Calculated properties

## bayerite AlO3H3
the RPA on the volume (on r²SCAN's orbitals) results
V_RPA: 7.42 Å³/atom

## Ni2ThH6 (space group No. 191)
the RPA on the volume (on r²SCAN's orbitals) results
V_RPA: 7.92 Å³/atom

## NaGeSbO5 (space group No. 15)
the RPA on the volume (on PBEsol's orbitals) results
V_RPA: 12.27 Å³/atom
experiment: volume 12.40 Å³/atom (diffraction)

## Al2MgSiN4 (space group No. 121)
the RPA on the volume (on r²SCAN's orbitals) results
V_RPA: 10.59 Å³/atom

## KLi2(OH)3 (space group P21/m)
the RPA on the volume (on r²SCAN's orbitals) results
V_RPA: 9.50 Å³/atom